DFT results

crystal; symmetry; system; theory; remark; result; experiment
Fe2PtNi; P2/m; -; PBE; -; "lattice constant a 4.467 Å; lattice constant b 2.663 Å; lattice constant c 4.526 Å; density 11.88 g/cm³; mean distance to the nearest neighbour 2.600 Å; β of the conventional cell 108.4 °"; -
YScTi2O7; C2; -1% uniaxial strain along [100]; PBEsol; -; "lattice constant a 6.447 Å; lattice constant b 9.152 Å; lattice constant c 5.198 Å; density 3.760 g/cm³; mean distance to the nearest neighbour 1.886 Å; shortest distance from Sc to its first shell of neighbours 2.069 Å"; -
Ni2InSb; Immm; pressurized to 2 GPa; PBE; -; "lattice constant a 4.508 Å; lattice constant b 4.505 Å; lattice constant c 6.371 Å; density 9.085 g/cm³; mean distance to the nearest neighbour 2.759 Å; shortest distance from Ni to its first shell of neighbours 2.758 Å"; -
SnGeSi2O8; Cmmm; -; PBE; -; "lattice constant a 6.218 Å; lattice constant b 6.370 Å; lattice constant c 5.796 Å; density 5.432 g/cm³; mean distance to the nearest neighbour 1.845 Å; shortest distance from Sn to its first shell of neighbours 2.013 Å"; -
Ni3Cu3Sn2; Pmm2; -; PBE; -; "lattice constant a 4.311 Å; lattice constant b 5.436 Å; lattice constant c 4.678 Å; density 9.152 g/cm³; mean distance to the nearest neighbour 2.614 Å; shortest distance from Sn to its first shell of neighbours 2.667 Å"; -
MgMnGe; P4/nmm; uniaxial strain ε = -0.75% along [001]; PBE; -; "lattice constant a 3.890 Å; lattice constant c 6.463 Å; density 5.158 g/cm³; mean distance to the nearest neighbour 2.583 Å; shortest distance from Mn to its first shell of neighbours 2.486 Å; longest distance from Mn to its first shell of neighbours 2.890 Å"; unstrained MgMnGe (P4/nmm): a = 3.949 Å (powder, neutron diffraction at low temperature)
V6GeSi; Pm-3; -; PBE; -; "lattice constant a 4.730 Å; density 6.376 g/cm³; mean distance to the nearest neighbour 2.386 Å; shortest distance from Si to its first shell of neighbours 2.630 Å; longest distance from Si to its first shell of neighbours 2.630 Å"; -
CsMnCl3; R-3m; uniaxial strain ε = -1.5% along [1-100]; PBEsol; not the ground state; "lattice constant a 7.131 Å; lattice constant c 27.02 Å; density 3.659 g/cm³; mean distance to the nearest neighbour 2.708 Å; shortest distance from Mn to its first shell of neighbours 2.479 Å; longest distance from Mn to its first shell of neighbours 2.523 Å"; "unstrained CsMnCl3 (CsMnCl3 I (rhombohedral, 9-layer), R-3m): density 3.48 g/cm³ (immersion); unstrained CsMnCl3 (CsMnCl3-I, rhombohedral, R-3m): a = 7.288, c = 27.44 Å"